Comparing methods with experiment: lattice thermal conductivity at 300 K

TiNiSn (F-43m). In the lab it is 9 W/(m K) (thermal conductivity, half-Heusler, polycrystal, 298 K, approximate, total), 9.3 W/(m K) (thermal conductivity, 300 K) and 6.9 W/(m K) (thermal conductivity, half-Heusler, 298 K, lattice part, as cast, electronic part subtracted by Wiedemann-Franz). Calculations give 16.08 W/(m K) with Boltzmann equation in PET-MAD, on a structure that the potential relaxed and DFT didn't, by the Boltzmann equation in a learned potential.

MgO (Fm-3m). Measurements give 36 W/(m K) (thermal conductivity, filler material) and 37 W/(m K) (thermal conductivity, ceramic, 300 K). Calculations give 44.6 W/(m K) with Boltzmann equation in PET-OMat, on a structure that the potential relaxed and DFT didn't, by the Boltzmann equation in a learned potential and 53.96 W/(m K) with Boltzmann equation in PET-MAD, on a structure that the potential relaxed and DFT didn't, by the Boltzmann equation in a learned potential.

AlB2-type TaB2. Measurements give 10.9 W/(m K) (thermal conductivity, AlB2 type) and 0.11 W/(cm K), or 11 W/(m K) (thermal conductivity). Calculations give 51 W/(m K) with r2SCAN.

cubic SrF2. Experiment gives 8 W/(m K) (thermal conductivity, 295 K), 9.035 W/(m K) (thermal conductivity, 300 K), 8.07 W/(m K) (thermal conductivity, single crystal, 300 K) and 8.3 W/(m K) (thermal conductivity, cubic, single crystal, 300 K). Calculations give 8.031 W/(m K) with PBEsol, 10 W/(m K) with r2SCAN and 6.098 W/(m K) with PET-OMat-S (machine-learned potential).

α-Ti3SiC2. In the lab it is 32.4 W/(m K) (thermal conductivity, ceramic), 43 W/(m K) (thermal conductivity, ceramic, approximate typical value) and 34 W/(m K) (thermal conductivity, 298 K). Calculations give 19 W/(m K) with r2SCAN.

ZrO2 (P42/nmc). In the lab it is 2.3 W/(m K) (thermal conductivity, TZP ceramic), 2.5 W/(m K) (thermal conductivity, tetragonal, ceramic, 293 K, Y2O3-stabilised (Y-TZP)) and 3 W/(m K) (thermal conductivity, tetragonal (Y-TZP), ceramic, yttria-stabilised). Calculations give 5.5 W/(m K) with Boltzmann equation in PET-OMAD (on a structure that the potential relaxed and DFT didn't), by the Boltzmann equation in a learned potential.

AgCrSe2 (R3m). Experiment gives 0.55 W/(m K) (thermal conductivity, polycrystal, 295 K, laser flash diffusivity with DSC heat capacity) and 0.6 W/(m K) (thermal conductivity, polycrystal, 295 K, less the electrons' part, light flash diffusivity with Dulong-Petit heat capacity). Calculations give 3.09 W/(m K) with Slack's formula on r2SCAN's elastic constants.

hexagonal WC (P-6m2). In the lab it is 1.2 W/(cm K), or 120 W/(m K) (thermal conductivity, WC-type (Bh)). Calculations give 420 W/(m K) with r2SCAN.

CaAgSb (Pnma). In the lab it is 0.59 W/(m K) (thermal conductivity, polycrystal, 98% dense, 300 K, less the electrons' part, laser flash with Dulong-Petit heat capacity). Calculations give 0.6 W/(m K) with r2SCAN and 0.77 W/(m K) with Boltzmann equation in PET-MAD, on a structure that the potential relaxed and DFT didn't, by the Boltzmann equation in a learned potential.

In4Se3 (Pnnm). In the lab it is 0.84 W/(m K) (thermal conductivity, polycrystal, 323 K, less the electrons' part, laser flash) and 1 W/(m K) (thermal conductivity, polycrystal, 298 K, spark plasma sintered, micron-sized grains). Calculations give 0.9 W/(m K) with Slack's formula on r2SCAN's elastic constants, 0.71 W/(m K) with Boltzmann equation in r2SCAN and 0.81 W/(m K) with Boltzmann equation in r2SCAN+rVV10.

argyrodite-type Ag8SiS6 (Pna21). Measurements give 0.28 W/(m K) (thermal conductivity, polycrystal, 303 K, laser flash with calculated heat capacity). Calculations give 0.1 W/(m K) with Slack's formula on r2SCAN's elastic constants.

Sc2O3 (Ia-3). Measurements give 16.5 W/(m K) (thermal conductivity, single crystal), 18 W/(m K) (thermal conductivity, cubic) and 17 W/(m K) (thermal conductivity, polycrystal, 300 K). Calculations give 12.63 W/(m K) with Boltzmann equation in PET-MAD, on a structure that the potential relaxed and DFT didn't, by the Boltzmann equation in a learned potential.